First-principles data

At the r²SCAN level, InS in Pnnm shows an ion-clamped dielectric constant of 7.84, an ionic part of the relative permittivity of 5.79, a refractive index (RI) of 2.80, a Δn of 0.464, a below-gap reflectance of 0.224 and an electronic polarizability of 8.25 Å³ per formula unit.
According to r2SCAN+U, cerium bromide (CeBr$_3$) in #176 has a maximum phonon frequency of 174 cm-1, a highest zone-center longitudinal optical phonon frequency of 174 cm-1, a centroid of the phonon DOS of 105 cm-1, a Debye temperature θ$_D$ from the average phonon frequency of 202 K, a maximum phonon gap of 0 cm-1 and an energy of zero-point lattice vibrations of 19.6 meV/atom.
At the r2SCAN+rVV10 level, CrGeS$_3$ in #11 (at 600 K) shows a 3rd-order/2nd-order force ratio in percent for thermal displacements with classical statistics of 24, a percentage contribution of four-phonon processes to the scattering of heat-carrying phonons of 20 and a percentage of κ$_{lat}$ carried by phonon coherences of 5.
At the r2SCAN+U level, monoclinic manganese metavanadate shows a square root of the a-axis mean-square displacement of O at 298 K of 0.091 angstrom, an rms displacement of O along the b axis at 298 K of 0.089 angstrom and a u$_{rms}$,∥c(O, 298 K) of 0.092 angstrom.
At the r²SCAN level, ScInO$_3$ in #148 shows a V/N of 12.2 Å³ per atom.
According to r2SCAN with spin–orbit coupling, hole transport in lithium orthotantalate (Li$_3$TaO$_4$) in #13 (remark: The holes are so heavy that they may hop rather than move in bands, which the calculation assumes) has a S at carrier concentration 1e+18 cm⁻³ and T = 300 K of 698 uV/K, a S at carrier concentration 1e+19 cm⁻³ and T = 300 K of 500 uV/K, a S at carrier concentration 1e+20 cm⁻³ and T = 300 K of 306 uV/K and a S at carrier concentration 1e+21 cm⁻³ and T = 300 K of 139 uV/K.
According to r2SCAN with spin–orbit coupling, n-type conduction in ZrPtGe in #62 (remark: The undoped crystal's own electrons and holes change the coefficient by 10 μV/K or more up to 10²⁰ per cm³ at 300 K, up to 10²⁰ at 600 K and up to 10²¹ at 900 K, and the second set's often at heavier doping and lower temperature too. Those values hang on the overlap, and on giving electrons and holes the same relaxation time. HSE06 gives these bands no gap) has a maximum power factor divided by relaxation time at 300 K of 3.7 ×10¹⁰ W/(m K² s), a maximum power factor divided by relaxation time at 600 K of 14 ×10¹⁰ W/(m K² s) and a maximum power factor divided by relaxation time at 900 K of 21 ×10¹⁰ W/(m K² s).
At the HSE06 with spin–orbit coupling level, hole transport in CaPb$_2$UO$_6$ in #14 shows a S at carrier concentration 1e+18 cm⁻³ and T = 300 K of 580 uV/K, a S at carrier concentration 1e+19 cm⁻³ and T = 300 K of 384 uV/K, a S at carrier concentration 1e+20 cm⁻³ and T = 300 K of 200 uV/K and a S at carrier concentration 1e+21 cm⁻³ and T = 300 K of 77 uV/K.
According to HSE06 with spin–orbit coupling, hole transport in orthorhombic germanium monosulfide in #62 has a peak τ-scaled power factor σS²/τ at 300 K under the constraint abs(S) ≥ 100 μV K⁻¹ of 8.7 ×10¹⁰ W/(m K² s).
At the r²SCAN level, cuprite cuprous oxide (remark: without LO-TO splitting) shows a highest Γ-point phonon frequency of 646 cm-1. Measurements on it find a highest zone-centre phonon of 605 cm⁻¹ (cuprite, single crystal, infrared reflectance with Kramers-Kronig transformation).
At the r2SCAN+rVV10 and HSE06 level, C$_4$H$_8$Cl$_2$NpO$_3$ in #15 shows a position of the strongest infrared absorption band of 974 cm-1, an intensity of the strongest IR band of 656 km/mol, a combined IR intensity of all vibrational modes of 2348 km/mol and a largest ω$_{LO}$ among the polar modes of 3139 cm-1.
According to r²SCAN, BaCu$_2$Ga in #166 has a dν/dP of the highest-wavenumber mode of 6.1 cm-1/GPa, a −d ln ω$_{max}$/d ln V of 1.54, a minimum Grüneisen coefficient of vibrational modes with wavenumbers of at least 50 cm-1 of 1.0 and a bulk modulus B of 54 GPa.
According to r2SCAN with spin–orbit coupling, digallium pentatelluride (Ga$_2$Te$_5$) in #87 (remark: The undoped crystal's own electrons and holes change the coefficient by 10 μV/K or more up to 10¹⁸ per cm³ at 900 K, and the second set's often at heavier doping and lower temperature too. Those values hang on the gap, and on giving electrons and holes the same relaxation time. r2SCAN usually makes a gap too narrow. HSE06 gives these bands a gap of 1.44 eV) has an undoped electrical conductivity over relaxation time at 600 K of 0.00032 ×10¹⁸ per Ω m s and an undoped electrical conductivity over relaxation time at 900 K of 0.022 ×10¹⁸ per Ω m s.
According to r²SCAN, DyBi$_2$O$_4$Cl in #123 (at 600 K) has an a-axis lattice thermal conductivity of a single 100 nm grain of 3.8 W/(m K), an intragranular κ$_{lat}$ along the b axis (grain size 100 nm) of 3.8 W/(m K) and an intragranular κ$_{lat}$ along the c axis (grain size 100 nm) of 0.59 W/(m K).
According to r²SCAN, cesium nitrite (CsNO$_2$) in #152 has an ion-clamped dielectric constant of 2.43, an ionic part of the relative permittivity of 3.92, a refractive index (RI) of 1.56, a Δn of 0.069, a below-gap reflectance of 0.048 and an electronic polarizability of 6.19 Å³ per formula unit.
At the r2SCAN+U level, Sr$_2$NbVO$_6$ in #87 shows a single-axis rms displacement u$_{rms}$ (Sr, 298 K) of 0.085 angstrom, a single-axis rms displacement u$_{rms}$ (Nb, 298 K) of 0.054 angstrom, a single-axis rms displacement u$_{rms}$ (V, 298 K) of 0.055 angstrom and a single-axis rms displacement u$_{rms}$ (O, 298 K) of 0.087 angstrom.
According to r2SCAN+U, Ba$_4$NdMn$_3$O$_{12}$ in #166 has a u$_{rms}$,∥c(Ba, 298 K) of 0.115 angstrom, a 298 K rms displacement ⟨u_⊥c²⟩^(1/2) of barium atoms of 0.092 angstrom, a u$_{rms}$,∥c(Nd, 298 K) of 0.068 angstrom, a 298 K rms displacement ⟨u_⊥c²⟩^(1/2) of neodymium atoms of 0.077 angstrom, a u$_{rms}$,∥c(Mn, 298 K) of 0.077 angstrom and a 298 K rms displacement ⟨u_⊥c²⟩^(1/2) of manganese atoms of 0.073 angstrom.
According to r2SCAN with spin–orbit coupling, TiSnS$_3$ in #62 (remark: The undoped crystal's own electrons and holes change the coefficient by 10 μV/K or more up to 10¹⁹ per cm³ at 600 K and up to 10²⁰ at 900 K, and the second set's often at heavier doping and lower temperature too. Those values hang on the gap, and on giving electrons and holes the same relaxation time. r2SCAN usually makes a gap too narrow. HSE06 gives these bands a gap of 0.82 eV) has an undoped electrical conductivity over relaxation time at 300 K of 0.0021 ×10¹⁸ per Ω m s, an undoped electrical conductivity over relaxation time at 600 K of 0.22 ×10¹⁸ per Ω m s and an undoped electrical conductivity over relaxation time at 900 K of 1.2 ×10¹⁸ per Ω m s.
According to r²SCAN, Li$_6$Sr$_3$Ta$_2$O$_{11}$ in #51 (at 300 K) has an a-axis lattice thermal conductivity of a single 100 nm grain of 2.2 W/(m K), an intragranular κ$_{lat}$ along the b axis (grain size 100 nm) of 2.0 W/(m K) and an intragranular κ$_{lat}$ along the c axis (grain size 100 nm) of 1.8 W/(m K).
According to r2SCAN with spin–orbit coupling, holes in P in P-3m1 (remark: The undoped crystal's own electrons and holes change the coefficient by 10 μV/K or more up to 10¹⁹ per cm³ at 600 K and up to 10²⁰ at 900 K, and the second set's often at heavier doping and lower temperature too. Those values, of which some even have their sign reversed, hang on the gap, and on giving electrons and holes the same relaxation time. r2SCAN usually makes a gap too narrow. HSE06 gives these bands a gap of 0.81 eV) has a maximum power factor divided by relaxation time at 300 K of 14 ×10¹⁰ W/(m K² s), a maximum power factor divided by relaxation time at 600 K of 28 ×10¹⁰ W/(m K² s) and a maximum power factor divided by relaxation time at 900 K of 42 ×10¹⁰ W/(m K² s).
According to r2SCAN+rVV10, V4SiTe4 in Pbam has a single-axis rms displacement u$_{rms}$ (V, 0 K) of 0.041 angstrom, a single-axis rms displacement u$_{rms}$ (Si, 0 K) of 0.042 angstrom and a single-axis rms displacement u$_{rms}$ (Te, 0 K) of 0.039 angstrom.
At the r²SCAN level, BaMg(SO$_4$)$_2$ in #148 shows a single-axis rms displacement u$_{rms}$ (Ba, 298 K) of 0.098 angstrom, a single-axis rms displacement u$_{rms}$ (Mg, 298 K) of 0.085 angstrom, a single-axis rms displacement u$_{rms}$ (S, 298 K) of 0.077 angstrom and a single-axis rms displacement u$_{rms}$ (O, 298 K) of 0.101 angstrom.
According to r2SCAN with spin–orbit coupling, holes in AgBi(SO4)2 in R-3 has a maximum power factor divided by relaxation time at 300 K of 12 ×10¹⁰ W/(m K² s), a maximum power factor divided by relaxation time at 600 K of 12 ×10¹⁰ W/(m K² s) and a maximum power factor divided by relaxation time at 900 K of 9.6 ×10¹⁰ W/(m K² s).
At the r2SCAN+U level, gamma-LiFeO2 in I41/amd (at 300 K) shows a lattice heat conductivity of 7.6 W/(m K), an isotopically pure lattice thermal conductivity of 7.6 W/(m K), a phonon thermal conductivity for a grain size of 100 nm of 4.3 W/(m K), a lattice thermal diffusivity of 2.1 mm²/s, a C$_V$ of 3.56 MJ/(m³ K) and a heat-capacity-weighted phonon–phonon linewidth in per cent of frequency of 5.7.
According to r2SCAN with spin–orbit coupling, n-type conduction in molybdenum ditelluride (MoTe$_2$) in #187 (remark: The undoped crystal's own electrons and holes change the coefficient by 10 μV/K or more up to 10¹⁸ per cm³ at 900 K, and the second set's often at heavier doping and lower temperature too. Those values hang on the gap, and on giving electrons and holes the same relaxation time. r2SCAN usually makes a gap too narrow. HSE06 gives these bands a gap of 1.25 eV) has a S at carrier concentration 1e+18 cm⁻³ and T = 900 K of -472 uV/K, a S at carrier concentration 1e+19 cm⁻³ and T = 900 K of -574 uV/K, a S at carrier concentration 1e+20 cm⁻³ and T = 900 K of -384 uV/K and a S at carrier concentration 1e+21 cm⁻³ and T = 900 K of -192 uV/K.
According to r²SCAN, SrDy$_2$O$_4$ in #62 (remark: 4f levels left out) has an E above hull of 0.0 meV/atom and a theoretical density of 7.76 g/cm^3.
According to r2SCAN and PBEsol+U, Sr$_2$CuFeO$_3$S in #129 has a static relative permittivity of 18.0.
According to r²SCAN, Sr$_2$Pd$_2$Al in #43 has a dν/dP of the highest-wavenumber mode of 6.8 cm-1/GPa, a −d ln ω$_{max}$/d ln V of 1.18, a minimum Grüneisen coefficient of vibrational modes with wavenumbers of at least 50 cm-1 of 0.8 and a bulk modulus B of 54 GPa.
At the r2SCAN+rVV10 level, MnPtS$_4$ in #12 (at 600 K) shows a median speed of heat-carrying phonons along the lowest-κ direction of 0.76 km s⁻¹ and a median lifetime of phonons carrying heat along the worst-conducting direction of 23 ps.
At the r²SCAN level, Ca$_3$Y$_3$AgS$_8$ in #166 shows a maximum phonon frequency of 344 cm-1, a highest zone-center longitudinal optical phonon frequency of 344 cm-1, a centroid of the phonon DOS of 179 cm-1, a Debye temperature θ$_D$ from the average phonon frequency of 344 K, a maximum phonon gap of 0 cm-1 and an energy of zero-point lattice vibrations of 33.4 meV/atom.
According to r²SCAN, MnGa in #166 (at 300 K) has a phonon frequency at 50% of cumulative κ$_{lat}$ (grain size 100 nm) of 52 cm-1 and a phonon frequency at 90% of cumulative κ$_{lat}$ (grain size 100 nm) of 168 cm-1.
According to r2SCAN+rVV10, ordered Ba$_{0.25}$Sr$_{0.75}$Te in #221 (at 600 K) has a phonon frequency at 50% of cumulative κ$_{lat}$ (grain size 100 nm) of 56 cm-1 and a phonon frequency at 90% of cumulative κ$_{lat}$ (grain size 100 nm) of 85 cm-1.